Calculated properties

crystal	symmetry	case	method	remark	result	measured
Ru2Co2NiSi10	R3m	-	GGA-PBE	-	volume 14 Å³/atom	-
dolomite CaMgC2O6	R-3	-	r²SCAN	-	formation energy -2.4 eV/atom	formation enthalpy -2.411 eV/atom (dolomite, 298 K)
SrPbTi$_{2}$O$_{6}$	P4/mmm, #123	[001] axis strained uniaxially by -3%	GGA-PBE	-	theoretical band gap 1.9 eV	Pb0.5Sr0.5TiO3 (alloy): optical gap 3.55 eV (film)
MgIrP2	R3m	-	optB88-vdW	doubtful: it includes the strain energy of another functional's geometry	formation energy -0.2 eV/atom	-
cubic SrTiO$_{3}$	Pm-3m, #221	[001] axis strained uniaxially by -3%	optB88-vdW	-	theoretical smallest direct gap 2.173 eV	unstrained SrTiO3 (perovskite, Pm-3m): smallest direct gap 3.75 eV (ellipsometry)
Sn$_{2}$SiGe$_{3}$	Imm2, #44	under biaxial strain of -0.5% in the (001) plane	LDA	-	density of states within about 0.2 eV of the Fermi level 0.029 states/eV per atom; energy relative to the unstrained cell 0.452 meV/atom; mean in-plane stress, positive in tension -0.585 GPa	-
Co$_{3}$Pt$_{2}$Si$_{10}$	I4/mmm, #139	under biaxial strain of -1.5% in the (100) plane	TPSS	-	density of states within about 0.4 eV of the Fermi level 0.226 states/eV per atom	-
wurtzite GaP	-	-	GGA-PBEsol	-	lowest optical phonon at the zone centre (negative if imaginary) 73.05 cm⁻¹	-
rock-salt MgO	-	-	PBE+D3(BJ)	-	hole mass (harmonic mean over directions) 0.871 m_e	-
Ta$_{5}$MoC$_{3}$N$_{3}$	P3m1, #156	[11-20] axis strained uniaxially by +1%	LDA	-	density of states within about 0.4 eV of the Fermi level 0.353 states/eV per atom; energy relative to the unstrained cell 1.903 meV/atom; uniaxial stress, positive in tension 5.525 GPa	-
WMoSSe$_{3}$	Cm, #8	under biaxial strain of -0.8% in the (100) plane	GFN1-xTB (tight binding)	-	theoretical smallest direct gap 1.466 eV	-
TiO2	P3121	+1% uniaxial strain along [0001]	GGA-PBE	-	lattice constant a 5.727 Å; lattice constant c 6.383 Å; density 2.195 g/cm³; mean distance to the nearest neighbour 1.821 Å; shortest distance from O to its first shell of neighbours 1.821 Å; longest distance from O to its first shell of neighbours 1.821 Å	unstrained TiO2 (rutile, P42/mnm): density 4.17 g/cm³ (given as specific gravity)
LiAuO	Cmme, #67	-	GGA-PBEsol	-	formation energy -0.9 eV/atom	-
KYHf2O6	Amm2	-	GGA-PBEsol	-	volume 14 Å³/atom	-
Sn$_{2}$Si$_{3}$Ge$_{5}$	C2, #5	-	PW91+SOC	doubtful	mean electron effective mass 0.12 m_e	-
W$_{2}$Mo$_{2}$S$_{5}$Se$_{3}$	P3m1, #156	under biaxial strain of +2.4% in the (0001) plane	GFN1-xTB (tight binding)	doubtful: it relaxed to a cell whose proportions differ from the given one's by over 8%	energy relative to the unstrained cell 12.40 meV/atom; mean in-plane stress, positive in tension 4.402 GPa	-
In$_{2}$Ga$_{2}$AlSb$_{5}$	Imm2, #44	under biaxial strain of -1.5% in the (001) plane	PBE+D3(BJ)	-	volume 31 Å³/atom	-
CdAl2S4	I-4	at 4 GPa	r²SCAN	-	theoretical smallest direct gap 3.735 eV	CdAl2S4 (I-4): optical gap 3.94 eV (assuming a direct transition, at 85 K, from optical transmittance and reflectance, on a single crystal)
HfN	Fm-3m, #225	lattice parameters set to NbN values	GGA-PBE	-	density of states within about 0.2 eV of the Fermi level 0.291 states/eV per atom; mean Fermi velocity 11.24 10⁵ m/s	-
ZnSnBi2	R3m	-	GGA-PBE	-	volume 36 Å³/atom	-
Hf$_{2}$CN	Pm, #6	-	r²SCAN	-	density of states within about 0.4 eV of the Fermi level 0.208 states/eV per atom	-
MnFeNi$_{6}$	P4/mmm, #123	under biaxial strain of -1.2% in the (110) plane	GGA-PBEsol	-	net magnetic moment 1.2 μB/atom	-
Ni2PtPd	Pmmm	-	EAM (force field)	-	volume 13 Å³/atom	-
CdMnPI	Cm, #8	under biaxial strain of -1% in the (001) plane	LDA	-	density of states within about 0.4 eV of the Fermi level 0.412 states/eV per atom; largest spin moment on one atom 3.462 μB; energy relative to the unstrained cell 0.518 meV/atom; mean in-plane stress, positive in tension -0.430 GPa	-